Computed values

Within DFT-r2SCAN, CrNbF6 (P4/mmm) (no spin) is found to have a mean atomic volume of 15 Å³ per atom. Experiment gives CrNbF6 (I4/mmm) a volume of 16.22 Å³/atom (293 K, diffraction).

Ti₃VMoC₅ (Cm, #8) was studied in DFT-r2SCAN, where its mean atomic volume equals 10 Å³ per atom.

Within MACE-MPA-0 (machine-learned potential), Ru₃NiAl₄ (Cmmm, #65) (-0.8% uniaxial strain along [001]) is found to have a mean atomic volume of 13 Å³ per atom.

Within DFT-PBEsol, Zr₂CoGe (P2₁/m, #11) (-1% biaxial strain in the (010) plane) is found to have a mean atomic volume of 17 Å³ per atom.

Within PET-MAD-S 1.6 (machine-learned potential), ordered Ir₂Te₁.₂₅S₁.₇₅ (P1, #1) is found to have a mean atomic volume of 19 Å³ per atom.

γ-tellurium dioxide (P2₁2₁2₁, #19) (+2% uniaxial strain along [001]) was studied in rVV10, where its mean atomic volume equals 16 Å³ per atom. Experiment gives unstrained TeO2 (P212121) a volume of 15.23 Å³/atom (diffraction).

AgNCO (R3m, #160) was studied in DFT (LDA), where its mean atomic volume equals 13 Å³ per atom.

Within rVV10, NbSnPtS₆ (R3, #146) is found to have a mean atomic volume of 22 Å³ per atom.

Within DFT-HSE06, Ca2TeF2 (P-3m1) (-0.5% biaxial strain in the (11-20) plane) is found to have a mean atomic volume of 21 Å³ per atom.

Nb₅Se₄ (I4/m, #87) was studied in DFT-r2SCAN, where its mean atomic volume equals 19 Å³ per atom.

Within DFT-PBEsol, Sc₄SeO₂ (R3̄m, #166) is found to have a mean atomic volume of 15 Å³ per atom.

Within DFT-PBEsol, AuInO2 (R-3m) is found to have a mean atomic volume of 15 Å³ per atom.